DFT results

With CHGNet 0.3.0 (machine-learned potential), we obtain for RhZnF<sub>6</sub> (space group #148) a volume per atom of 13.0 A^3/atom.
Calculations on InHgPTe (space group #160) with SCAN yield a density of states N(E) averaged over approximately E<sub>F</sub> ± 0.2 eV of 0.036 states/eV per atom.
Calculations on FrZnI3 (space group P63/mmc) with PET-MAD-S 1.6+D3(BJ) (machine-learned potential) yield a volume per atom of 38.7 A^3/atom.
Calculations on HfSnSe (space group P4/nmm) with PET-OMAD-S (machine-learned potential) yield a volume per atom of 21.1 A^3/atom.
With optB86b-vdW, we obtain for NbAl<sub>2</sub>LiO<sub>6</sub> (space group #146) (remark: doubtful: it includes the strain energy of another functional's geometry) an E<sub>form</sub> of -2.90 eV/atom.
Calculations on AlCu<sub>2</sub>AgO<sub>4</sub> (space group #121) with PET-OMat-S (machine-learned potential) yield a minimum optical phonon frequency ω<sub>min</sub> at the Γ point (imaginary modes negative) of 79.93 cm-1.
With GGA-PBEsol, we obtain for ZnHOF (space group R3m) (started as Cm) an E<sub>form</sub> of -1.67 eV/atom.
Calculations on wurtzite InAs (-0.8% uniaxial strain along [0001]) with vdW-DF2 (remark: without LO-TO splitting) yield an ω<sub>max</sub>(Γ) of 184 cm-1. Measurements on InAs (P63mc) find a highest zone-centre phonon of 217.2 cm⁻¹ (nanostructure, 78 K, Raman scattering).